According to HSE06, Al9Tl3N2 (space group P-3m1) has a formation energy of 0.2 eV per atom. At the PET-OMat-S (machine-learned potential) level, Ni9ZnSn2 (space group P4/mmm) (remark: without LO-TO splitting) shows a highest zone-center phonon frequency of 263 cm⁻¹. At the vdW-DF-C09 level, Na2AgTl3S6 (space group C2/m) shows a calculated smallest direct gap of 0.303 eV. At the PET-OMat-S (machine-learned potential) level, Re2CrMn3 (space group R-3m) shows a lowest optical phonon at the zone centre (negative if imaginary) of 123.6 cm⁻¹. At the PET-OMat-S (machine-learned potential) level, SnTe2 (space group Pnnm) shows a formation energy of -0.1 eV per atom. According to HSE06, MoPt2 (space group Immm) (8 GPa) has a density of states within about 0.2 eV of the Fermi level of 0.469 states/eV per atom and a mean Fermi velocity of 6.698 10⁵ m/s. According to PBEsol, Zr2NbCo2 (space group Immm) has a volume of 16 Å³ per atom. At the r²SCAN level, Ga4B3N6Sb (space group R3m) shows a density of 5.710 g/cm³, a mean distance to the nearest neighbour of 1.753 Å, a lattice constant a of 3.104 Å, a lattice constant c of 54.08 Å and a mean distance from the Sb site to its 3 nearest neighbours of 2.158 Å. At the LDA level, BaRhIrSi2 (space group I-4m2) (remark: doubtful: it includes the strain energy of another functional's geometry) shows a formation energy of -0.8 eV per atom. At the PET-OMat-S (machine-learned potential) level, NbCrN (space group P4/nmm) shows a volume of 11 Å³ per atom. When it is measured, the volume is 11.36 Å³/atom (diffraction). At the PBEsol+SOC level, Cr3Pt4Cu (space group P4/mmm) (remark: not the ground state; doubtful) shows a largest spin moment on one atom of 0.738 μB. According to rev-vdW-DF2, VTe2 (space group P63mc) (remark: doubtful) has a net magnetic moment of 0.3 μB per atom.